Calculated properties

Li₂Al₂Si₃O₁₀ (No. 152)
functional: HSE06
calculated band gap: 6.76 eV

KNO2 (P21/c)
functional: HSE06
calculated band gap: 4.49 eV

Sb₂Te₃ (No. 12)
functional: optB86b-vdW
calculated band gap: 0.12 eV
measured: Sb2Te3 (tetradymite, R-3m): band gap = 0.3 eV (298 K)

AlSb (F-43m)
functional: HSE06 with spin-orbit coupling
calculated band gap: 1.55 eV
measured: band gap = 1.6 eV (300 K)

BaMoO₄ (No. 141)
functional: HSE06
calculated band gap: 5.42 eV
measured: BaMoO4 (I41/a): optical gap = 4.43 eV (at an unstated temperature, by optical absorption, on a single crystal)

NaHSe (No. 11)
functional: DD-RSH-CAM with spin-orbit coupling
calculated band gap: 4.64 eV

PbSe₂ (No. 140)
functional: HSE06
calculated band gap: 0.13 eV

Ti2ReC (P4/mmm)
functional: r2SCAN
calculated band gap: 0.00 eV

Rh₂UO₆ (No. 136)
functional: HSE06
calculated band gap: 2.06 eV

HgZnAsO₄ (No. 12)
functional: HSE06
calculated band gap: 3.84 eV

HgZn₂S₃ (No. 36)
functional: HSE06
calculated band gap: 2.17 eV

BiSeI (No. 62)
functional: G0W0 with spin-orbit coupling
calculated band gap: 1.61 eV
measured: band gap = 1.29 eV (powder, diffuse reflectance)